DFT results

At the PBE+D3 level, marcasite-type RuSb2 (Pnnm) shows a unit-cell edge length a of 5.967 Å, a unit cell dimension b of 6.679 Å and a lattice parameter c of 3.176 Å. Experiment gives it a = 5.951, b = 6.674, c = 3.179 Å (diffraction, on the paper's own axes). At the B3LYP level, Bi2Sr2O5 (Pnma) shows a computed band gap Eg of 3.7 eV. At the optB86b-vdW level, Sn3Lu5 (P6_3/mcm) shows a formation energy of -0.7 eV/atom. According to SCAN, ICl (P2_1/c) has a V/N of 36 Å³/atom. As measured, it has a volume of 35.72 Å³/atom (diffraction). According to r2SCAN+rVV10, InN has a formation energy of -0.2 eV/atom. Measurements on it find a formation enthalpy of -4.8 kcal/mol (298 K). According to DFT (r2SCAN), GaAs has a B0 of 72 GPa. Experiment gives GaAs (F-43m) a bulk modulus of 75 GPa (cubic). At the LAK level, ZrRb2F6 (P-3m1) shows a V/N of 17 Å³/atom. When ZrRb2F6 (P-3m1) is measured, the volume is 17.60 Å³/atom (diffraction). According to DFT-PBE, wurtzite GaN (P63mc) has an elastic stiffness c33 of 357 GPa, an elastic stiffness c44 of 89.4 GPa and an elastic stiffness c66 of 106 GPa. Experimentally, it has a C33 of 390 GPa (wurtzite, 298 K), a C44 of 105 GPa (wurtzite) and a C66 of 123 GPa (give or take 10).